First-principles data

compound & symmetry & system & functional & cell volume per atom [Å³ per atom] & lab value \\
\hline
Al$_3$B$_3$Sb$_4$As$_2$ & P3m1 & biaxial ε$_∥$ = -0.8%, (0001) plane & HSE06 & 21.3 & - \\
CoNiAs & P-62m & - & MACE-MPA-0 (machine-learned potential) & 12.3 & - \\
Ti3TaMg2C2 & P3m1 & - & GAM & 15.2 & - \\
InGaN2 & Cmmm & - & r2SCAN & 11.5 & - \\
orthorhombic BeSiN$_2$ & Pna2$_1$ & biaxial ε$_∥$ = -1.5%, (010) plane & r2SCAN & 8.2 & unstrained BeSiN2 (Pna21): volume 8.36 Å³/atom (diffraction) \\
LaPd$_6$As & P4/mmm & - & r2SCAN & 16.9 & - \\
Mo15Sn2Se19 & R-3c & -1% biaxial strain in the (0001) plane & CAM-B3LYP & 22.9 & - \\
Ta$_5$W$_3$ & R32 & uniaxial [0001] strain of +2% & r2SCAN & 17.7 & - \\
TiNb$_3$S$_8$ & P$\bar{3}$m1 & - & rev-vdW-DF2 & 18.9 & - \\
Ta$_3$TiW$_2$C$_3$ & P3m1 & - & PBEsol & 13.0 & - \\
IrCo$_8$ & I4/mmm & - & PET-OMat-S (machine-learned potential) & 11.3 & - \\
SiSn & P6$_3$mc & - & LDA & 26.7 & - \\
Hf12Te3S & P1 & +3.6% biaxial strain in the (001) plane & r2SCAN & 22.2 & - \\
TiV$_2$Ga$_3$ & Cmmm & - & MS-PBEl & 14.4 & - \\
Hf$_5$AlC$_2$ & P$\bar{6}$m2 & - & r2SCAN & 17.1 & - \\
CuCoAl$_2$ & P4/mmm & - & PBEsol & 12.0 & - \\
C$_4$Br$_2$F$_6$Te & C2/c & - & HSE06+D3 & 19.3 & - \\
TiSiO$_4$ & Cmmm & - & rigid-ion Morse (force field) & 9.4 & - \\
Tb$_3$ZrAs$_4$ & Cmmm & - & HSE06 & 23.5 & - \\
ScS$_2$ & P2$_1$/c & - & PET-OMat-S (machine-learned potential) & 17.6 & - \\
TiNbGa$_2$As$_2$ & P4mm & - & HSE06 & 16.8 & - \\
Mn2RuAuSb2 & P-4m2 & +2% uniaxial strain along [110] & PBEsol & 19.4 & - \\
SnSi2 & Fm-3m & - & PET-OMat-S (machine-learned potential) & 23.9 & - \\
Tl2BiO5 & C2/c & - & r2SCAN & 15.3 & - \\